## EuPt$_{2}$Si$_{2}$ (I4/mmm)
r2SCAN results
atomic volume: 17.8 A^3/atom

## Rb$_{2}$Cu$_{3}$InF$_{12}$ (C2/m)
r2SCAN results
atomic volume: 15.4 A^3/atom

## manganese dioxide (R$\bar{3}$m)
r2SCAN+U+rVV10 results
atomic volume: 10.4 A^3/atom
experiment: MnO2 (P42/mnm): volume 9.26 Å³/atom (diffraction)

## Nb$_{6}$W$_{2}$Mo (C2/m)
r2SCAN results
atomic volume: 17.1 A^3/atom

## La2YPd9 (P4/mmm)
r2SCAN results
atomic volume: 18.1 A^3/atom

## Pd5Pt7 (C2/m)
r2SCAN results
atomic volume: 15.2 A^3/atom

## FeClF (P42/mmc)
r2SCAN+U results
atomic volume: 17.0 A^3/atom

## Ba$_{2}$YGaS$_{5}$ (Cmc2$_{1}$)
r2SCAN+rVV10 results
atomic volume: 26.0 A^3/atom

## ScZrFeIr (F-43m)
r2SCAN results
atomic volume: 16.6 A^3/atom

## Ca2Ag2Ga (C2/m)
r2SCAN results
atomic volume: 24.3 A^3/atom

## Rb$_{10}$O$_{3}$Br$_{4}$ (I4/mmm)
r2SCAN+rVV10 results
atomic volume: 33.2 A^3/atom

## CaLaPt$_{2}$Si$_{2}$ (P$\bar{3}$m1)
r2SCAN results
atomic volume: 21.7 A^3/atom